* tetragonal LuSi2TaO8 (I-4m2): PET-OMAD-S (machine-learned potential) lowest Γ-point phonon frequency excluding acoustic modes (imaginary reported as negative) 139.4 1/cm, average lattice thermal conductivity at room temperature 12.38 W/mK, lattice thermal conductivity perpendicular to the c axis at room temperature 11.37 W/mK, c-axis κ_lat at room temperature 14.42 W/mK, isotropic average of the lattice thermal conductivity tensor at room temperature in the absence of isotopic disorder 12.40 W/mK
* cubic NaH (Fm-3m): LDA VRH Poisson's ratio 0.174, polycrystalline longitudinal elastic wave velocity vl 6.141 km/s, polycrystalline shear wave velocity 3.857 km/s, Debye characteristic temperature from elastic data 539.0 K
* hexagonal Rb2Cs4PAs (P-6m2): PBEsol ΔHf -0.25 eV per atom
* hexagonal AlAuTa (P-62m): vdW-DF-cx electronic density of states near the Fermi level (within about 0.2 eV) 0.666 states/eV per atom
* tetragonal InPO4 (I4_1/amd): PBEsol calculated bandgap 3.11 eV [observed: InPO4 (orthorhombic, Cmcm): band gap 4.5 eV]
* AlZr2C MAX phase (P6_3/mmc): HSE06 volume 17.2 Å³/atom
* tetragonal AuHf (P4/mmm): AM05 volume 18.5 Å³/atom
* tetragonal AlGa2CdLa (I-4m2): PET-OMat-S (machine-learned potential) bulk modulus B 65 GPa
* Zn5SSe4 (I-4): PET-OMat-S (machine-learned potential) (remark: without LO-TO splitting) highest phonon wavenumber at q = 0 (without LO–TO splitting) 280 1/cm
* orthorhombic ordered Ga0.4Al0.6N (Imm2): HSE06 calculated bandgap 4.40 eV [observed: Ga0.4Al0.6N (alloy, wurtzite, P63mc): band gap 4.72 eV (film, 295 K, optical transmission)]
* monoclinic Ag2Au3 (C2/m), +1.2% biaxial strain in the (001) plane: HSE06 electronic density of states near the Fermi level (within about 0.2 eV) 0.217 states/eV per atom, E_strain 1.567 meV/atom, average in-plane stress (tensile positive) 1.276 GPa
* L21 Co2FeGe, +1.6% uniaxial strain along [111]: r2SCAN volume 11.7 Å³/atom
* rhombohedral Ga3InSb2As2 (R3m): r2SCAN (remark: without LO-TO splitting) highest phonon wavenumber at q = 0 (without LO–TO splitting) 256 1/cm
* tetragonal Au4O3 (I4_1/amd): MACE-MPA-0 (machine-learned potential) second-order elastic constant C11 110.1 GPa, second-order elastic constant C12 72.64 GPa, second-order elastic constant C13 90.71 GPa, second-order elastic constant C33 135.4 GPa, second-order elastic constant C44 -6.49 GPa
* Ta2NbAsSb2 (Amm2): PET-OMAD-S (machine-learned potential) volume 19.5 Å³/atom
* hexagonal Ti4N2AsSb (P-6m2): r2SCAN electron-phonon resistivity at 300 K 35.3 micro-ohm cm
* tetragonal InAl4P4Sb (I-4): HSE06 volume 23.0 Å³/atom
* monoclinic ZrHfS3Se (Pm), -1% uniaxial strain along [001]: DSH calculated direct band gap 1.900 eV
* rhombohedral MgRbK3As2 (R3m): PBEsol0 calculated bandgap 1.48 eV
* tetragonal AlGa2BAs4 (P-42m): LDA ΔHf -0.17 eV per atom
* trigonal Ga3Ba3Ge2SbO14 (P321): MACE-MPA-0 (machine-learned potential) Hill-averaged shear modulus GH 40.70 GPa, Hill Young's modulus EH 105.8 GPa, second-order elastic constant C11 129.1 GPa, second-order elastic constant C12 59.38 GPa, second-order elastic constant C13 64.67 GPa, second-order elastic constant C33 158.8 GPa
* trigonal InHgCsCl6 (P312): LDA volume 31.9 Å³/atom
* orthorhombic Zn3BeSe2Te2 (Pmm2), at 4.5 GPa: HISS+SOC calculated direct band gap 2.697 eV
* SrSc2HfO6 (R3): mBEEF volume 13.1 Å³/atom